Pb2TeSe (space group Pmc21), (110) surface, 12.9 Å film by DFT (LDA) -> theoretical smallest direct gap 0.619 eV [observed: bulk PbSe0.5Te0.5 (alloy, Fm-3m): band gap 0.3 eV (300 K, optical gap)]
Cd₂P₃I (space group C2/c) by MACE-MPA-0+D3(BJ) (machine-learned potential) -> formation energy from the elements -0.3 eV per atom
Sc₄COCl₄ (space group P2/m) by DFT-r2SCAN -> DOS near EF (about ±0.2 eV) 0.303 states/eV per atom
ThNi₂Ge₂ (space group I4/mmm), biaxially strained by +0.75% in the ordered crystal's own (001) plane by DFT-r2SCAN -> DOS near EF (about ±0.4 eV) 0.629 states/eV per atom
ordered Hf₀.₅Ti₀.₅Si (space group Cm) by DFT-PBEsol -> a 13.33 Å, b lattice parameter 7.377 Å, lattice parameter c 5.099 Å, conventional-cell β 90.56 degrees
InAl₂GaO₆ (space group R3) by MACE-MPA-0+D3(BJ) (machine-learned potential) -> formation energy from the elements -2.6 eV per atom
Ga3Sc2AlN6 (space group P31m) by DFT-PBEsol -> a 5.708 Å, lattice parameter c 5.142 Å, ρ_calc 4.694 g/cm3, average nearest-neighbor distance 1.943 Å, mean separation ⟨d⟩ between nitrogen and its 4 closest neighbors 1.992 Å
beta-BeO, (0 0 1)-oriented surface, 6.7-Å-thick slab by HSEsol -> theoretical smallest direct gap 6.851 eV [observed: bulk BeO (wurtzite, P63mc): band gap 10.6 eV]
MnAuZn₂ (space group P4/mmm), (1 1 0)-oriented surface, 3.9-Å-thick slab by DFT-PBEsol -> work function φ 4.5 eV
Ge₂BiSbS₅ (space group Cm) by DFT-r2SCAN -> harmonic average of the effective mass of holes over crystal directions 0.899 m_0
FeMoAs₂ (space group Pmn2₁), point defect W_Mo, 12.5% W doping by DFT-r2SCAN -> DOS near EF (about ±0.4 eV) 0.520 states/eV per atom, spin polarization near the Fermi level -30.29 %, total magnetic moment per cell 18.04 μB, largest local spin magnetic moment μ_spin 2.435 μB
In₂AlGaS₆ (space group P1) by DFT-r2SCAN (remark: doubtful) -> harmonic average of the effective mass of holes over crystal directions 1.025 m_0
ordered Hf₀.₈Zr₀.₂Se₂ (space group C2/m) by HSE06@PBE -> theoretical band-gap energy 1.2 eV
Mg₈S₃O₅ (space group C2) by DFT-r2SCAN -> me* 0.36 m_0
Ti₃CoPd₂Ge₃ (space group Amm2), (0 1 0)-oriented surface, 17.2-Å-thick slab by DFT-PBE -> theoretical band-gap energy 0.0 eV
BiIn₂SbTe₆ (space group Cm) by PBE+D3(BJ) -> V/N 31 Å³/atom
AlBP₂ (space group P4̄m2) by LAK (remark: doubtful: the cell and its end members may not have kept one structure) -> ΔE_mix vs. F4̄3m BP and F4̄3m AlP 286.4 meV/atom
TaNbN2 (space group P-6m2), (11-20) surface, 8.8 Å film by vdW-DF-cx -> work function φ 4.0 eV
Al₄P₂AsSb (space group Cm) by PBE+D3(BJ) (remark: doubtful: it includes the strain energy of another functional's geometry) -> formation energy from the elements -0.4 eV per atom
PAsO4 (space group Pnma), sheet, 2 layers by r²SCAN+D3(BJ) -> average nearest-neighbor distance 1.575 Å, z_max − z_min of the atomic positions 9.245 Å, mean spacing of neighbouring layers 4.130 Å
Co₅Pd (space group Cm), neutral point defect Va_Co (site 4 of 5), 36-atom cell, Pd-rich growth conditions by PET-OMat-S (machine-learned potential) -> energy of formation 1.8 eV
MoSTe (space group P-3m1), Br substituting for S, 1 in 8 by PBE+D3(BJ) -> a 3.321 Å, lattice parameter c 12.99 Å, doped-site bond distance d_avg, averaged over the 3 nearest neighbours 2.607 Å, per-atom volume change ΔV/V0 0.963 %
Sb₂Se₃ (space group Pnma), 2D slab, layer count 2 by HSE06@PBE -> EA 4.0 eV [observed: Sb2Se3 (Pnma): electron affinity 4.15 eV]
WMoReS₆ (space group Cm), 2D slab, layer count 2 by optB88-vdW -> DOS near EF (about ±0.2 eV) 0.455 states/eV per atom
Y₂TaNbO₈ (space group C2), point defect N_O (site 1 of 4), on 1 of 16 sublattice sites by DFT-PBEsol -> total magnetic moment per cell 1 μB, largest local spin magnetic moment μ_spin 0.492 μB
ordered Na₀.₅Li₀.₅Cl (space group R3̄m), (112̄0)-oriented surface, 11.3-Å-thick slab by DFT-PBEsol -> EA 1.7 eV
Bi2Sb2S3TeSe2 (space group Pm) by MACE-MPA-0+D3(BJ) (machine-learned potential) -> G_Hill 16.50 GPa, E_VRH 43.04 GPa, highest Γ-point phonon frequency of the simulation cell 273.6 1/cm, ΔE_mix vs. R3m Bi₂Sb₂S₃Te₃ and R3m Bi₂Sb₂S₃Se₃ 4.180 meV/atom, Poisson's ratio νH in the Hill approximation 0.304
In₂GaAlSb₄ (space group Pm), neutral point defect Al_Ga, 32-atom supercell, referenced to the pure elements by MACE-MPA-0 (machine-learned potential) -> energy of formation 0.0 eV
Cd2PI (space group R3m), (11-20) surface, 8.7 Å film by HSE06@PBE -> theoretical smallest direct gap 2.148 eV
HfTaS₂Te₂ (space group P2/m) by PBE+D3(BJ) -> formation energy from the elements -1.0 eV per atom
Ti₂V₄TaNbSi₈ (space group Amm2) by PET-MAD-S 1.6 (machine-learned potential) (remark: doubtful: it relaxed to a cell whose proportions differ from the given one's by over 8%) -> G_Hill 81.06 GPa, E_VRH 207.5 GPa, highest Γ-point phonon frequency of the simulation cell 441.8 1/cm, Poisson's ratio νH in the Hill approximation 0.280, aggregate compressional wave velocity VP 6.714 km s⁻¹, polycrystalline transverse sound velocity 3.711 km s⁻¹
GeSiO4 (space group P-421m), Ga substituting for Ge, 1 in 4 by DFT-PBEsol -> a 4.317 Å, lattice parameter c 5.608 Å, doped-site bond distance d_avg, averaged over the 6 nearest neighbours 1.938 Å, per-atom volume change ΔV/V0 1.036 %